Calculations on In3Ga3P2As4 [P3m1] (+1.6% biaxial strain in the (11-20) plane) with SG4 yield a volume of 24.9 Å³/atom. Calculations on carbon dioxide [Pnma, no. 62] (under an applied pressure of 1 GPa) with r²SCAN yield a calculated band gap of 7.31 eV. Calculations on NbRuAl [Amm2, no. 38] with GGA-PBEsol yield a volume of 15.3 Å³/atom. Calculations on Ge2Te3 [Pnma, no. 62] with rev-vdW-DF2 yield a density of states within about 0.4 eV of the Fermi level of 0.194 states/eV per atom. With PBEsol+DMFT, we obtain for Pd2Au2Al [I4/mmm, no. 139] a calculated band gap of 0.00 eV. With r²SCAN, we obtain for NaLuTe2 [R-3m] a formation energy of -1.51 eV/atom. Calculations on SrCaO2 [R-3m, no. 166] (-2% (0001) biaxial strain) with r²SCANh yield a calculated smallest direct gap of 4.908 eV. Calculations on BeLi2SiTe4 [I-42m, no. 121] with mBEEF yield a volume of 27.0 Å³/atom. Calculations on CuHfF6 [R-3, no. 148] with PBEsol+SOC yield a magnetic moment of 0.12 μB/atom. With GGA-PBEsol, we obtain for Zr4Pt2NiPd [Pm, no. 6] (+0.8% (001) biaxial strain) a density of states within about 0.2 eV of the Fermi level of 0.784 states/eV per atom, an energy relative to the unstrained cell of 1.113 meV/atom and a mean in-plane stress, positive in tension of 1.242 GPa. With r²SCAN, we obtain for zinc-blende HgSe [F-43m] a volume of 29.7 Å³/atom. In experiments on it, the volume is 27.98 Å³/atom (diffraction). Calculations on BaScB2O6 [R-3, no. 148] (-2% strain applied along the [1-100] axis) with r²SCAN yield a volume of 13.1 Å³/atom. With rev-vdW-DF2, we obtain for C16H22Br6F2As2Sn [P-1, no. 2] (remark: doubtful: the cell isn't fully relaxed) a formation energy of -0.24 eV/atom. Calculations on Ta4SnC2As [P-6m2, no. 187] with GGA-PBEsol yield a formation energy of -0.56 eV/atom. Calculations on Au4Ag2Cd3 [C2/m, no. 12] (-2.4% (010) biaxial strain, out-of-plane dimension fixed) with HSE yield a density of states within about 0.2 eV of the Fermi level of 0.241 states/eV per atom, an energy relative to the unstrained cell of 17.20 meV/atom and a mean in-plane stress, positive in tension of -6.746 GPa. Calculations on CoPt2 [I4/mmm, no. 139] with LDA (VWN) yield a density of states within about 0.2 eV of the Fermi level of 1.013 states/eV per atom, a mean Fermi velocity of 4.081 10⁵ m/s, a spin polarisation near the Fermi level of -40.38 % and a largest spin moment on one atom of 1.909 μB. With r²SCAN+D3(BJ)-ATM, we obtain for dibarium trisilicate [P2_1, no. 4] (+1.5% (001) biaxial strain, out-of-plane dimension fixed) an electron effective mass of 0.47 m_e. With TASK, we obtain for CaSnBr4 [C2/m] an electron effective mass of 0.69 m_e. Calculations on NaFeF6 [R-3, no. 148] with MS1 yield a volume of 12.5 Å³/atom. Calculations on SrCF [C2/m] with MS2 yield an electron effective mass of 0.87 m_e. With r²SCAN, we obtain for Nb6C5N [P-31m, no. 162] a density of states within about 0.4 eV of the Fermi level of 0.403 states/eV per atom. With PET-MAD-S 1.6 (machine-learned potential), we obtain for BaRa2Ga3Si3H3 [R3, no. 146] (remark: without LO-TO splitting) a highest zone-center phonon of 1157 cm-1. Calculations on Fe2PtAu3Ir2 [Pmmm, no. 47] (+1.6% (010) biaxial strain, out-of-plane dimension fixed) with MACE-MPA-0 (machine-learned potential) yield an energy relative to the unstrained cell of 9.543 meV/atom and a mean in-plane stress, positive in tension of 5.863 GPa. With PBEsol+DMFT, we obtain for Sc4CoAg3 [P4/mmm] (+1.2% uniaxial strain along [001]) a calculated band gap of 0.00 eV. With r²SCAN, we obtain for Fe7Pd3 [P3m1, no. 156] (with the lattice vectors of Fe7Co3) a magnetic moment of 2.02 μB/atom. With r²SCAN, we obtain for Ag2ScAlO4 [R-3m] a formation energy of -2.31 eV/atom. With mBEEF, we obtain for Nb3Mo2Cu2 [R3m, no. 160] a calculated band gap of 0.00 eV. With GGA-PBEsol, we obtain for Co5Al [P4/mmm] a lowest optical phonon at the zone centre (negative if imaginary) of 126.9 cm⁻¹. Calculations on La3RuSn [Pm-3m, no. 221] with PET-OMAD-S (machine-learned potential) yield a volume of 31.4 Å³/atom. With RPA@r²SCAN, we obtain for PdPt2CoGe2 [P-6m2, no. 187] (remark: doubtful: it includes the strain energy of another functional's geometry) a formation energy of -0.18 eV/atom. Calculations on Hf3Br2Cl4 [P3m1, no. 156] with rev-vdW-DF2 yield an electron effective mass of 0.56 m_e. With GGA-PBEsol, we obtain for PdAl [Cmcm, no. 63] (with the lattice vectors of AuAl) a density of states within about 0.2 eV of the Fermi level of 0.425 states/eV per atom and a mean Fermi velocity of 7.818 10⁵ m/s.